Computed values

monoclinic MoW₃ in #10, uniaxially strained by +1.5% along [100]
functional: DFT (PBEsol)
lattice constant a: 2.778 Å
lattice constant b: 4.425 Å
lattice constant c: 5.201 Å
density: 17.09 g/cm³
mean distance to the nearest neighbour: 2.718 Å
shortest distance from W to its first shell of neighbours: 2.717 Å

WMo3Te8 in Imm2, +1% biaxial strain in the (010) plane
functional: DFT (PBE)
remark: doubtful
electron effective mass: 0.51 electron masses

rhombohedral NbTa₅N₆ in #146, at a pressure of 9 GPa
functional: DFT (PBEsol)
change in volume: -3.344 %

cubic Cu₄PtY in #216
functional: DFT (PBEsol)
remark: without LO-TO splitting
highest zone-center phonon: 325 cm⁻¹

monoclinic Re₂NbHf in #12, in the unit cell of TaNbRe₂
functional: DFT (r2SCAN)
mean distance to the nearest neighbour: 2.742 Å
mean distance from the Hf site to its 8 nearest neighbours: 2.758 Å

NiPtAg2Cu4 in P4/mmm
functional: DFT (PBEsol)
volume: 13.0 Å³ per atom

trigonal Ge₃Si in #156, uniaxially strained by +1.2% along [112̄0]
functional: PET-OMAD-S (machine-learned potential)
volume: 22.1 Å³ per atom

tetragonal PdPtCo₂ in #99, -3.6% biaxial strain parallel to (110)
functional: DFT (PBE)
lattice constant a: 2.686 Å
lattice constant c: 21.65 Å
density: 13.42 g/cm³
mean distance to the nearest neighbour: 2.564 Å
shortest distance from Pd to its first shell of neighbours: 2.557 Å
longest distance from Pd to its first shell of neighbours: 2.686 Å

monoclinic Al₅Zn₂ in #12, -3% biaxial strain parallel to (001)
functional: DFT (r2SCAN)
density of states within about 0.2 eV of the Fermi level: 0.346 states/eV per atom
mean in-plane stress, positive in tension: -2.419 GPa

chalcopyrite MgSiN2 in I-42d, -3.6% biaxial strain in the (001) plane, other dimensions held
functional: DFT-LDA
calculated band gap: 3.36 eV
experiment: unstrained MgSiN2 (wurtzite-type superstructure, orthorhombic, Pna21): band gap 5.6 eV (powder, X-ray absorption and emission spectroscopy)

monoclinic GaScLa₂O₆ in #14
functional: DFT (PBEsol)
bulk modulus: 171 GPa

LiNiO2 in C2/m, +4.5% biaxial strain in the (100) plane, other dimensions held
functional: DFT (PBEsol)
remark: doubtful
mean distance to the nearest neighbour: 1.989 Å
shortest distance from Ni to its first shell of neighbours: 1.933 Å
longest distance from Ni to its first shell of neighbours: 2.084 Å

hexagonal SnCuAg₂ in #187, at a pressure of 4 GPa
functional: DFT (r2SCAN)
density of states within about 0.2 eV of the Fermi level: 0.313 states/eV per atom

bcc gold
functional: DFT (PBE)
volume: 18.0 Å³ per atom
experiment: Au (Fm-3m): volume 16.88 Å³/atom (293 K, diffraction)

Li2TaVO6 in R-3
functional: DFT (PBE)
volume: 10.1 Å³ per atom

TiCrSb2 in P-3m1
functional: DFT (PBEsol)
magnetic moment: 0.48 μB per atom

MoTi7N8 in P2/m
functional: PET-OMAD-S (machine-learned potential)
shear modulus (Hill average): 148.7 GPa
Young's modulus (Hill average): 379.7 GPa

trigonal TiLiTe₂ in #164
functional: MACE-MPA-0 (machine-learned potential)
volume: 23.6 Å³ per atom

monoclinic AlBN₂ in #8, +0.8% biaxial strain parallel to (100)
functional: DFT (PBEsol)
lowest optical phonon at the zone centre (negative if imaginary): 241.9 cm⁻¹
mean electronic relative permittivity: 5.018

In2PAs in P-4m2, +3% biaxial strain in the (001) plane
functional: DFT (PBE)
energy relative to the unstrained cell: 10.42 meV/atom
mean in-plane stress, positive in tension: 2.054 GPa

rhombohedral SnSi₇ in #146
functional: DFT-LDA
remark: without LO-TO splitting
highest zone-center phonon: 475 cm⁻¹

AlTa₃C₂ MAX phase
functional: DFT (PBEsol)
density of states within about 0.4 eV of the Fermi level: 0.199 states/eV per atom

Ni6TlAlN2 in P4/mmm, +2.25% biaxial strain in the (001) plane, other dimensions held
functional: DFT (r2SCAN)
density of states within about 0.2 eV of the Fermi level: 0.515 states/eV per atom
energy relative to the unstrained cell: 15.11 meV/atom
mean in-plane stress, positive in tension: 9.048 GPa

rhombohedral Al₆InP₂Sb₅ in #160
functional: MACE-MPA-0 (machine-learned potential)
bulk modulus: 58 GPa